DFT results

formula	symmetry	case	theory	remark	result	observed
VSi7C8	P3m1	-	PBEsol	-	average volume per atom 10.5 Å3/atom	-
Cd5Hg3S7Se	P3m1	-	AM05	-	hole effective mass (harmonic mean over directions) 0.195 m₀	-
RuCoBr6	C2/m	-	LDA	-	net magnetic moment μ 0.33 μB/atom	-
PtMn2	P-3m1	20 GPa	BEEF-vdW	-	DOS within ~0.2 eV of E_F 0.712 states/eV per atom; spin polarization ratio near the Fermi energy 59.33 %; largest atomic spin magnetic moment 3.442 μB	-
BiTe	F-43m	-	OFR2	-	average volume per atom 44.8 Å3/atom	BiTe (P-3m1): volume 33.94 Å³/atom (diffraction)
InCo4Sc5	P4/mmm	-	PBEsol	-	C44 56.74 GPa; ν_H 0.311; v_L (polycrystal) 5.349 km/s; aggregate shear-wave velocity V_S 2.799 km/s; Debye temperature (elastic) 370.1 K	-
Ga3Pt4ErSr2	P-4m2	-	PBEsol	-	net magnetic moment μ 0.27 μB/atom	-
PdWZr6	I4/mmm	-	AM05	doubtful: it includes the strain energy of another functional's geometry	heat of formation -0.10 eV/atom	-
SnInNi	R3m	-	r2SCAN	-	mass density 8.005 g/cm3; average nearest-neighbor distance 2.609 Å; a 3.361 Å; unit cell dimension c 18.59 Å; avg. NN distance at the Ni site (12 neighbors) 2.992 Å	-
Hg2TlNaSb2	P-3m1	-	vdW-DF2	-	bulk modulus K 19 GPa	-
rock-salt SnTe	-	+1.5% strain along the [111] axis, no transverse cell relaxation	TM	-	R(589 nm) 70.85 %; n(589 nm) 3.128; extinction coefficient κ (λ = 589 nm) 5.087; n(193 nm) 1.286; extinction coefficient κ (λ = 193 nm) 2.245	unstrained SnTe (Fm-3m): refractive index 6.5
Au5Mo	P2/m	-	PBEsol	-	bulk modulus K 173 GPa	-